Computed values

| crystal | symmetry | case | method | remark | theoretical E_gap [eV] | expt. |
|---|---|---|---|---|---|---|
| Ti9Nb | P-6m2 | under an applied pressure of 10 GPa | PBEsol | - | 0.0 | Nb0.1Ti0.9 (alloy) at ambient pressure: band gap 0 eV (a metal, no gap) |
| CsCaF3 | Pm-3m | cell parameters taken from CsPbF3 | LDA (VWN) | - | 5.7 | - |
| CoFe2O4 | Fd-3m | - | RPBE | - | 0.0 | - |
| YBiV2O8 | I-4m2 | biaxial ε∥ = +1.5%, (110) plane | PBEsol | - | 2.7 | unstrained Bi0.5Y0.5VO4 (alloy, I41/amd): band gap 2.7 eV (diffuse reflectance onset) |
| AlN | - | sheet | PBE0@PBE | - | 4.8 | - |
| cubic CdSe | F-43m | - | HSE06@PBE | - | 1.3 | band gap 1.7 eV (sphalerite, 300 K, direct) |
| NbWS2Se2 | P-6m2 | under an applied pressure of 2 GPa | LDA | - | 0.0 | - |
| CsBa2AsBr2 | P-6m2 | biaxial ε∥ = -0.75%, (0001) plane | HSE06 | - | 1.5 | - |
| TlGaSe2 | I222 | - | HSE06@PBE | doubtful: the step to a band edge, which was taken from another method's bands, may not hold here | 0.9 | TlGaSe2 (monoclinic, C2/c): band gap 1.95 eV (indirect) |
| HfZrV2Si4 | Pmm2 | under an applied pressure of 10 GPa | LAK | - | 0.0 | - |
| orthorhombic MgSiN2 | Pna21 | +3% biaxial strain in the (010) plane | HSE06@PBE | - | 5.1 | unstrained MgSiN2 (Pna21): band gap 5.6 eV (X-ray emission and absorption) |
| TiTaO4 | I-4m2 | - | HSE06 | - | 0.0 | - |
| Pb2TiZrO6 | P4/mmm | - | r2SCAN | - | 2.7 | - |
| Ag3Zn3Ge2 | Pmm2 | - | r2SCAN+SOC | - | 0.0 | - |
| Rb3NbO8 | I-42m | - | PBE | - | 2.8 | - |
| Cu2S | Pn-3m | - | HSE06 | - | 2.6 | Cu2S (P21/c): band gap 1.2 eV (p-type) |
| Ta6PbSn | Pm-3 | - | WC | - | 0.0 | - |
| wurtzite AlSb | P63mc | +1% biaxial strain in the (11-20) plane | GW (G₀W₀@PBE) | - | 1.6 | unstrained AlSb (phase not stated): band gap 1.6 eV (indirect, conduction minimum at X) |
| HfTiNb2N4 | P2/m | - | PBEsol | - | 0.0 | - |
| MnFe4Co2 | Fmm2 | biaxial ε∥ = -0.8%, (001) plane | PBE | - | 0.0 | - |
| Rb2BrI | P4/mmm | cell parameters taken from Cs2BrI | GW (G₀W₀@PBE) | - | 5.0 | - |
| InAlAs2 | P3m1 | - | HSE06 | - | 1.1 | - |
| RbKCl2 | P4/mmm | uniaxially strained by -2.4% along [001], zero transverse strain | PBE0 | - | 6.9 | - |
| Zn5S4Se | R3m | - | PW91 | - | 1.6 | - |